When Ga7AlAs2Sb6 (Pm, no. 6) is calculated with DFT (PBEsol), the calculated bandgap is 0.0 eV.
We ran HSE06 hybrid DFT on Fe3Rh (Fm-3m, no. 225) and found that its density of states N(E) averaged over approximately EF ± 0.2 eV is 0.236 states/eV per atom, its near-EF spin polarization is -43.09 % and its largest single-site spin moment (m_max) is 3.153 μB.
We ran rVV10 on C16H8S3 (P2_12_12_1, no. 19) (remark: doubtful: the cell isn't fully relaxed) and found that its mean atomic volume is 11 Å^3/atom. Experimentally, it has a volume of 11.37 Å³/atom (173 K, diffraction).
When MgO2 (Pa-3) is calculated with TM, the me* is 1.91 m_0.
When LiCN (Pnma, no. 62) (+1.2% shear, axes [001] and [010]) is calculated with r2SCAN0, the calculated Eg^dir is 8.449 eV.
When MgHg2Zn3Te6 (P3m1, no. 156) (ε_biax = -2.4% in the (10-10) plane) is calculated with r2SCAN meta-GGA, the mean atomic volume is 31 Å^3/atom.
We ran r2SCAN meta-GGA on Ti2RuNiBi2 (I-42d) (-0.8% biaxial strain in the (001) plane) and found that its me* is 0.92 m_0.
When HRhS2 (Pmn21) (+0.8% biaxial strain in the (010) plane) is calculated with r2SCAN+D3(BJ), the strain energy Es is 1.114 meV/atom and the direction-averaged in-plane stress σip (positive for tension) is 1.470 GPa.
We ran GLLB-SC on BaAg2SiO3Se (Cmm2) (+2% biaxial strain in the (100) plane) and found that its calculated Eg^dir is 1.052 eV.
When In2Al6AsPSb6 (Cm, no. 8) (ε_biax = -3% in the (001) plane) is calculated with PET-OMat-S (machine-learned potential), the strain energy Es is 18.44 meV/atom and the direction-averaged in-plane stress σip (positive for tension) is -3.408 GPa.
When InGaAs2 (P3m1, no. 156) (ε_biax = +0.8% in the (10-10) plane) is calculated with OFR2, the calculated bandgap is 0.0 eV. As measured, Ga0.5In0.5As (alloy, F-43m) has a band gap of 0.72 eV (polycrystal, 300 K, direct, n = 5e16 to 2.5e18 cm-3, photoconductivity).
When NbMoO5 (P4/n, no. 85) (using the VMoO5 cell parameters) is calculated with PBEsol+DMFT, the long-time d-shell moment in the paramagnet (maximum over sites) is 0.419 μB, the largest instantaneous d-shell magnetic moment is 1.599 μB and the quasiparticle mass renormalization is 1.342.
We ran r2SCAN meta-GGA on Na4BaAs2 (R-3m, no. 166) (ε_biax = +3% in the (10-10) plane) and found that its me* is 0.13 m_0.
We ran SevenNet-0 (machine-learned potential) on CrB-type VB (Cmcm, no. 63) (-1.5% uniaxial strain parallel to [100]) and found that its mean atomic volume is 9 Å^3/atom. Experiment gives unstrained VB (Cmcm) a volume of 9.16 Å³/atom (295 K, diffraction).
We ran HSE06 hybrid DFT on BaSrZr3O8 (Cm) and found that its density is 5.026 g cm⁻³, its mean nearest-neighbor separation is 2.142 Å, its cell parameter a is 12.16 Å, its b-axis lattice constant is 6.595 Å, its c is 5.519 Å and its angle between the a and c axes of the conventional cell is 110.6 deg.
We ran r2SCAN+D3(BJ) on C3Cl3N3 (C2/c, no. 15) (8 GPa) and found that its me* is 2.65 m_0.